Computed values

| Compound | Space group | Case | Theory | V/N [Å³/atom] | experiment |
|---|---|---|---|---|---|
| CuAg3 | P6_3/mmc | - | PBEsol | 15.4 | - |
| CV2 | P-3m1 | -2.4% uniaxial strain along [11-20] | PET-MAD-S 1.6 (machine-learned potential) | 10.6 | unstrained CV2 (Pbcn): volume = 10.99 Å³/atom (diffraction) |
| NiCoTi | Imma | - | EAM (force field) | 13.0 | - |
| CsRb2Au3As2 | R-3m | - | MS0 | 31.7 | - |
| ordered Ga0.25Al0.75Sb | R3m | - | PBEsol | 29.0 | - |
| Zn3Li2 | P-3m1 | - | r2SCAN | 15.7 | - |
| TaScCa2O6 | I4/m | - | MACE-MPA-0 (machine-learned potential) | 12.7 | - |
| GaInAu2S4 | I-4 | - | optB88-vdW | 23.5 | - |
| zinc-blende InSb | - | +2% uniaxial strain along [110] | r2SCAN | 35.5 | unstrained InSb (F-43m): volume = 33.85 Å³/atom (diffraction) |
| Tl2BaAs2 | R-3m | - | PBEsol | 31.2 | - |
| Pd7V | Fm-3m | - | r2SCAN+rVV10 | 14.6 | - |
| CTe2 | Pa-3 | - | rev-vdW-DF2 | 36.5 | - |